DFT results

Cu<sub>2</sub>Zn<sub>0.917</sub>Mg<sub>0.083</sub>SiSe<sub>4</sub> (Pmn2<sub>1</sub>), substitutionally disordered alloy by HSE06 => calculated band gap 1.70 eV
Cu9O2(PO4)4(OH)2 (P-1), (010) surface, ending in O over CuO by r²SCAN => sphere-integrated magnetic moment of the topmost copper atoms 0.61 μ_B
Ga2O3 (C2/m), Ar migration by the interstitial mechanism, β-phase, charge 0 by HSE06 => E<sub>m</sub> along [0 1 0] 0.31 eV
NiMoP (P-62m), neutral molybdenum vacancy (V<sub>Mo</sub>), molybdenum chemical potential at its upper limit by r²SCAN => ΔE<sub>f</sub> without atomic relaxation 0.48 eV, ΔM<sub>tot</sub> 0.0 μ_B
Ba2InSbO6 (Fm-3m), Mg on In's site by r2SCAN with HSE06 band edges (remark: further charges may be stable) => acceptor level (0/-1) above E<sub>v</sub> 0.73 eV, acceptor level (0/-1) below E<sub>c</sub> 1.89 eV
La2Ir3Sb4 (Pnma), (100) surface, ending in half a plane of La over Sb by r²SCAN => electron work function 3.12 eV
Ga<sub>3</sub>InN<sub>4</sub> (P3m1), nickel dopant on a gallium site (Ni<sub>Ga</sub>), Wyckoff site 1b, x = 1/3, y = 2/3, z = 0.26, in equilibrium with the competing phases the host would decompose into by r2SCAN with HSE06 band edges (remark: further charges may be stable) => defect formation energy of the +1 charge state for E<sub>F</sub> at the valence band edge 2.93 eV, defect formation energy of the 0 charge state for E<sub>F</sub> at the valence band edge 2.37 eV, defect formation energy of the -1 charge state for E<sub>F</sub> at the valence band edge 3.75 eV
perovskite SnCaO<sub>3</sub> (100) surface, terminated by 2 O over Ca by r²SCAN => γ<sub>surf</sub> 1.51 J m⁻²
SmI<sub>3</sub>O<sub>9</sub> (P2<sub>1</sub>/c), nitrogen dopant on an oxygen site (N<sub>O</sub>), 4e site (0.36, 0.66, 0.05), in equilibrium with the decomposition products of the host by r2SCAN with HSE06 band edges => defect formation enthalpy with the Fermi energy at midgap 4.86 eV
PtS (P4<sub>2</sub>/mmc), lithium interstitial (Li<sub>i</sub>) by r2SCAN with HSE06 band edges => donor level (+1/0) above E<sub>v</sub> 1.63 eV, donor level (+1/0) below E<sub>c</sub> 0.02 eV
Cu<sub>2</sub>Sr<sub>2</sub>S<sub>3</sub> (001) surface (C2/m), terminated by S over Cu, from the bulk band edges by HSE06 => conduction band minimum below the vacuum level 2.83 eV
Sc<sub>4</sub>AsTe<sub>4</sub> (C2/m) by r2SCAN+rVV10 => minimum scandium–arsenic bond distance d<sub>min</sub> 2.74 Å, minimum scandium–tellurium bond distance d<sub>min</sub> 2.87 Å
Al<sub>2</sub>MgS<sub>4</sub> (Pnma), sulfur vacancy (V<sub>S</sub>), Wyckoff 8d, x = 0.16, y = 0.5, z = 0.24 by r2SCAN with HSE06 band edges (remark: further charges may be stable) => zero-phonon line energy E<sub>ZPL</sub> for capture of a hole by the defect with charge 0 2.34 eV, d<sub>FC</sub> (hole capture, initial charge state 0) 0.99 eV, average phonon energy for hole capture in charge state 0 37 meV, lower limit of the Huang-Rhys parameter for hole capture at q = 0 26.7, classical barrier for nonradiative hole capture in charge state 0 0.46 eV, E<sub>em</sub> (radiative h⁺ capture, initial charge 0) 1.35 eV
Zn<sub>4</sub>CdSe<sub>4</sub>S (Imm2), lithium dopant on a zinc site (Li<sub>Zn</sub>), 4d site at (0, 0.4, 0.02), at the chemical potential limit giving the lowest defect formation energy by r2SCAN with HSE06 band edges => defect formation energy of the 0 charge state for E<sub>F</sub> at the valence band edge 1.16 eV, defect formation energy of the -1 charge state for E<sub>F</sub> at the valence band edge 1.24 eV
bixbyite Gd<sub>2</sub>O<sub>3</sub> by r²SCAN => volume 15.8 Å3/atom [expt.: volume 15.80 Å³/atom (293 K, diffraction)]
zinc-blende GaAs (F-43m), Si on As's site next to a vacancy of Ga by HSE06 (remark: Si_As–v_Ga(0) can rearrange into a lower defect; Si_As–v_Ga can rearrange into a lower defect; shallow levels aren't counted) => highest charge state in which the defect is stable 0 e